cubic RbBH4 (space group F-43m) | rVV10 | energy of formation: -0.4 eV/atom; vs observed: RbBH4 (face-centred cubic, Fm-3m): formation enthalpy = -59 kcal/mol (298 K)
Cs2W3O9(TeO3) (space group P63) | LDA | energy of formation: -2.3 eV/atom
Ag2MoI4O14 (space group C2/c) | optB88-vdW | energy of formation: -0.7 eV/atom
TiMn2 Laves phase | RPBE | energy of formation: -0.2 eV/atom; vs observed: formation enthalpy = -87 kJ/mol (give or take 0.023, at 298 K, by drop calorimetry)
C40 TaSi2 (space group P6422) | HSE06 | energy of formation: -0.5 eV/atom; vs observed: formation enthalpy = -27.9 kcal/mol (298 K)
polydymite (Ni3S4) | revPBE+D3 (remark: D3 may have made this false) | energy of formation: -0.5 eV/atom; vs observed: formation enthalpy = -301.2 kJ/mol (298 K)
CeCu2Si2 (space group I4/mmm) | vdW-DF3-opt2 | energy of formation: -0.6 eV/atom
wolframite InNbO4 | optB88-vdW | energy of formation: -2.5 eV/atom
orthorhombic α-CuSCN | PBE0 | energy of formation: 0.1 eV/atom
tetragonal GeO2 | optB86b-vdW | energy of formation: -1.8 eV/atom; vs observed: formation enthalpy = -580.1 kJ/mol, or -2.004 eV/atom (298.15 K)
Ga4SnS7 (space group Pc) | rev-vdW-DF2 | energy of formation: -0.7 eV/atom
B2 ScAg | B3LYP | energy of formation: -0.3 eV/atom; vs observed: formation enthalpy = -52.5 kJ/mol
Nb5Ge3 (space group I4/mcm) | revPBE+D3 | energy of formation: -0.6 eV/atom
LaTi2Al20 (space group Fd-3m) | optB88-vdW | energy of formation: -0.3 eV/atom
MnSO4 (space group Cmcm) | PBE+U | energy of formation: -1.9 eV/atom; vs observed: formation enthalpy = -1064 kJ/mol (298 K)
tolbachite (CuCl2) | PET-OMATPES (a learned potential that was trained on r2SCAN), at its own relaxed structure and not DFT's | energy of formation: -0.7 eV/atom; vs observed: formation enthalpy = -220.1 kJ/mol (298 K)
MoPt (space group Pmma) | HSE06 | energy of formation: -0.4 eV/atom
beta-KBiSe2 | PBE | energy of formation: -0.8 eV/atom
beta-K3AlF6 (space group I4/m) | LAK | energy of formation: -3.5 eV/atom; vs observed: K3AlF6 (I41/a): formation enthalpy = -3358.1 kJ/mol
alpha-Li3N | r2SCAN+D3 | energy of formation: -0.5 eV/atom; vs observed: formation enthalpy = -164.6 kJ/mol, or -0.4265 eV/atom (298 K)
delta-CsPbI3 | r2SCAN | energy of formation: -1.2 eV/atom; vs observed: formation enthalpy = -538.9 kJ/mol, or -1.117 eV/atom (solution calorimetry in DMSO)
Ru2Si3 (space group Pbcn) | rVV10 | energy of formation: -0.5 eV/atom
K3Mo10O30 (space group C2/m) | optB86b-vdW | energy of formation: -2.1 eV/atom
δ-Er2S3 | SCAN | energy of formation: -2.4 eV/atom
BaCuB2O5 (space group C2) | r2SCAN+D3 | energy of formation: -2.4 eV/atom
ZrPd (space group Cmcm) | r2SCAN+D4 | energy of formation: -0.7 eV/atom; vs observed: ZrPd (Cm): formation enthalpy = -122.6 kJ/mol, or -0.6353 eV/atom (high-temperature mixing calorimetry at 1400 K)
β-Ga2O3 (space group C2/m) | B3LYP | energy of formation: -2.0 eV/atom; vs observed: formation enthalpy = -260.3 kcal/mol, or -2.258 eV/atom (β, 298 K)
CrB-type ScSi | revPBE+D3 | energy of formation: -1.0 eV/atom
Lu5Sn3 (space group P63/mcm) | revPBE | energy of formation: -0.6 eV/atom
Heusler Mn2VGa (space group Fm-3m) | vdW-DF3-opt2 | energy of formation: -0.2 eV/atom
alpha-Na2MoO4 | LAK | energy of formation: -2.3 eV/atom; vs observed: formation enthalpy = -1466 kJ/mol, or -2.171 eV/atom (powder, 298.15 K, solution calorimetry in NaOH solution)
CuAl2-type FeGe2 | r2SCAN+rVV10 | energy of formation: 0.1 eV/atom